[RPBE] Al3NiN (space group Pm-3m, No. 221): bulk elastic modulus = 137 GPa
[DFT (PBEsol)] ordered TiSi0.5Ge0.5 (space group Pmma, No. 51): bulk elastic modulus = 116 GPa
[SevenNet-l3i5 (machine-learned potential)] Cu3Zn2S5 (space group I4/mmm, No. 139): bulk elastic modulus = 92 GPa
[MACE-MPA-0 (machine-learned potential)] Ga4Al3As7 (space group Cm, No. 8): bulk elastic modulus = 73 GPa
[PBE+D4] As2SeTe2 (space group R-3m, No. 166): bulk elastic modulus = 44 GPa
[PBE+D3(BJ)] rock-salt AlAs (space group Fm-3m, No. 225): bulk elastic modulus = 90 GPa [observed: AlAs (F-43m): bulk modulus 74 GPa (X-ray diffraction in a diamond anvil cell)]
[DFT-LDA] BaCa2Sb2 (space group P-3m1): bulk elastic modulus = 35 GPa
[DFT (PBEsol)] BiNbO4 (space group Cmmm): bulk elastic modulus = 163 GPa
[DFT-LDA] AgNO3 (space group R-3c): bulk elastic modulus = 61 GPa [observed: AgNO3 (Pbca): bulk modulus 28.8 GPa]
[DFT (PBE)] ordered CdS0.5Se0.5 (space group P3m1, No. 156): bulk elastic modulus = 49 GPa
[DFT (PBEsol)] Na6CdI8 (space group Fm-3m, No. 225): bulk elastic modulus = 14 GPa
[SevenNet-l3i5 (machine-learned potential)] BaNCOCl (space group P21/m): bulk elastic modulus = 30 GPa
[DFT (PBEsol)] ordered AlAs0.75Sb0.25 (space group Cm, No. 8): bulk elastic modulus = 66 GPa
[MACE-MPA-0 (machine-learned potential)] gamma-Si3N4 (space group Fd-3m, No. 227): bulk elastic modulus = 328 GPa [observed: bulk modulus 290 GPa (cubic spinel (gamma), powder)]
[PET-MAD-S 1.6 (machine-learned potential)] Nb6CN2 (space group P312, No. 149): bulk elastic modulus = 217 GPa
[DFT-LDA] Al4Bi2AsSb (space group P-42m): bulk elastic modulus = 55 GPa
[r2SCAN meta-GGA] WRu2Co (space group P4/mmm): bulk elastic modulus = 314 GPa
[MACE-MPA-0 (machine-learned potential)] BaSiO3 (space group Amm2): bulk elastic modulus = 82 GPa
[MACE-MPA-0 (machine-learned potential)] Na2LaLuS4 (space group C2/m, No. 12): bulk elastic modulus = 38 GPa
[PET-OMat-S (machine-learned potential)] PtZr (space group Pm-3m, No. 221): bulk elastic modulus = 159 GPa
[DFT (PBE)] zinc-blende AlSb: bulk elastic modulus = 50 GPa [observed: bulk modulus 59.2 GPa]
[rigid-ion Morse (force field)] ZnSiO3 (space group R32): bulk elastic modulus = 220 GPa [observed: ZnSiO3 (ilmenite): bulk modulus 216 GPa (K' assumed 4, static compression XRD)]
[DFT-LDA] omega-Zr: bulk elastic modulus = 108 GPa [observed: bulk modulus 104 GPa (ultrasonic interferometry at 6.9-10.9 GPa)]
[r2SCAN meta-GGA] La3Al (space group Pm-3m, No. 221): bulk elastic modulus = 39 GPa